Task: estimate the r2SCAN result for orthorhombic TaNb₂C₃ [No. 71] (-2.25% uniaxial strain along [001]).
Answer: density of states within about 0.2 eV of the Fermi level 0.323 states/eV per atom, energy relative to the unstrained cell 9.389 meV/atom and uniaxial stress, positive in tension -12.13 GPa

Q: What does r2SCAN give for rhombohedral PtAu [No. 166]?
A: The density of states within about 0.2 eV of the Fermi level is 0.538 states/eV per atom, the mean Fermi velocity is 6.930 10⁵ m/s, the shear modulus (Hill average) is 46.41 GPa, the Young's modulus (Hill average) is 129.7 GPa, the elastic constant C11 is 309.4 GPa and the elastic constant C12 is 167.9 GPa.

Task: estimate the PBEsol result for tetragonal Pd₅CaSe [No. 123].
Answer: density of states within about 0.2 eV of the Fermi level 0.360 states/eV per atom

Q: What does PBEsol give for tetragonal LaMn₂Si₂ [No. 139]?
A: The density of states within about 0.2 eV of the Fermi level is 0.597 states/eV per atom, the spin polarisation near the Fermi level is -4.57 % and the largest spin moment on one atom is 1.811 μB.
In experiments on LaMn2Si2 (I4/mmm), the ordered moment is 2.74 μB (for Mn, 4.2 K, neutron powder diffraction).